SnCa(100) slab [Cmcm, no. 63], 9.6 Å thick; GGA-PBE; mean nearest-neighbor separation 3.078 Å; slab thickness d between the centres of the outermost atoms 7.215 Å; shortest nearest-neighbor distance 2.856 Å
PbSnS2 [P4/mmm, no. 123]; GGA-PBEsol; computed energy gap 0.00 eV; vs experiment: PbSnS2 (Pnma): optical gap = 1.05 eV
Cu3Ni2Co [P3m1, no. 156], Ga_Ni center (next to 6 Cu and 6 Ni), 25% Ga-doped; GGA-PBEsol; largest atomic spin magnetic moment 1.621 μB
rock-salt ScAs [Fm-3m], neutral Sc vacancy, 32-atom cell, As-rich; DFT-LDA (remark: doubtful: it includes the strain energy of another functional's geometry); E_form 2.71 eV
Cd2MgSeTe2 [P3m1], (11-20) surface, 4.5 Å film; PET-OMat-S (machine-learned potential); surface energy per unit area 0.20 J m-2
NiFeMn(11-20) slab [P3m1, no. 156], 3.6 Å thick; r²SCAN (remark: doubtful); DOS near EF (about ±0.2 eV) 1.585 states/eV per atom
NbVO4 [Pmn2_1, no. 31]; r2SCAN+rVV10; magnetization M 0.27 μB/atom
Zr2VTaC2N2 [Pm, no. 6]; GGA-PBEsol; density 8.662 g/cm³; mean nearest-neighbor separation 2.194 Å; mean nearest-neighbour (NN) distance of tantalum for a coordination number of 6 2.198 Å; mean nearest-neighbour (NN) distance of vanadium for a coordination number of 6 2.164 Å
Bi2Ca2Sr2O(100) slab [Imm2, no. 44], 12.0 Å thick; r²SCAN (remark: doubtful); work function 3.23 eV
HfZr2Nb3N6 [Pm], neutral H interstitial, 24-atom cell; GGA-PBE; DOS near EF (about ±0.4 eV) 0.285 states/eV per atom
Ga3AsN2(110) slab [Cmc2_1, no. 36], 10.3 Å thick; r2SCAN+rVV10; EA 4.15 eV
Bi2SeS2 [Pm, no. 6], nanosheet, layer count 2; PBE+D3(BJ); hole conductivity effective mass (directional harmonic mean) 6.438 m₀
Ir6YLuB2C2 [P-6m2, no. 187]; SCAN (remark: doubtful: it includes the strain energy of another functional's geometry); E_form -0.34 eV/atom
La2WO6 [R-3], (11-20) surface, 9.6 Å film; GGA-PBE; surface energy per unit area 0.61 J m-2
chlorargyrite (AgCl), (001) surface plane, 16.3 Å thick; r²SCAN; computed Eg^dir 2.684 eV; vs experiment: bulk AgCl (Fm-3m): smallest direct gap = 5.1 eV (roughly, at an unstated temperature, from the absorption edge)
NbHfCN [P-6m2, no. 187], Vac_N^{0} center, 32-site supercell, all Δμ = 0 relative to the elemental phases; r²SCAN (remark: doubtful: it includes the strain energy of another functional's geometry); E_form 3.04 eV
NaRbF2(110) slab [P4/mmm, no. 123], 13.2 Å thick; DFT-LDA; EA 1.35 eV
Ga3AlSb4 [P-43m, no. 215]; PET-OMat-S (machine-learned potential); bulk elastic modulus 47 GPa
VGe2Sb(11-20) slab [R3m, no. 160], 3.6 Å thick; r²SCAN; EA 4.53 eV
Al2Ti [Cmmm, no. 65]; EAM (force field); average volume per atom 16.6 Å3/atom; vs experiment: volume = 16.09 Å³/atom (diffraction)
WSeTe [P63mc], sheet, 1 layer; DFT-LDA (remark: doubtful); ionisation energy 5.53 eV
skippenite (Bi2Se2Te) [R-3m, no. 166]; PBE+D3(BJ); lattice parameter a 4.228 Å; lattice parameter c 28.87 Å; density 7.841 g/cm³; mean nearest-neighbor separation 2.946 Å; average spacing between adjacent layers 9.623 Å; vs experiment: a = 4.183, c = 29.137 Å (diffraction), density = 7.94 g/cm³ (skippenite, calculated from X-ray cell)
AlGaAu [I-4m2, no. 119], Ag_Au center, 25% Ag doping, +4.5% biaxial strain in the (001) plane; PBE+SOC; DOS near EF (about ±0.4 eV) 0.301 states/eV per atom
Al4CuRu(100) slab [I422, no. 97], 12.0 Å thick; GGA-PBEsol; DOS near EF (about ±0.2 eV) 0.514 states/eV per atom
BiSbSe2Te [P2/m], sheet, 2 layers; DFT-LDA; me* 0.09 m₀
InAlSb2 [P3m1], (11-20) surface, 4.5 Å film; r²SCAN; surface energy per unit area 0.42 J m-2
NbTaCN [P-6, no. 174], P_C center, 11.1% P-doped; GGA-PBEsol; DOS near EF (about ±0.4 eV) 0.280 states/eV per atom
W3NbS7Se [P3m1, no. 156]; rev-vdW-DF2; DOS near EF (about ±0.4 eV) 0.213 states/eV per atom
SnGeSb2Te5 [Cm], (010) surface, 12.4 Å film; r²SCAN; EA 3.99 eV
In9Co2K [P6/mmm, no. 191], Vac_Co^{0} center, 24 atoms/cell; GGA-PBE; average displacement of first-nearest-neighbor atoms away from the defect site -0.004 Å; maximum host-atom displacement 0.125 Å
FeO [P42/mmc], (101) surface, 4.9 Å film; LDA+U (remark: not the ground state); magnetization M 2.00 μB/atom
Ge5Si [P2_1, no. 4], Bi_Si center, 1 in every 4 substituted; GGA-PBEsol; lattice parameter a 5.742 Å; b 5.743 Å; lattice parameter c 9.013 Å; doped-site bond distance d_avg, averaged over the 4 nearest neighbours 2.708 Å; change in average atomic volume 4.792 %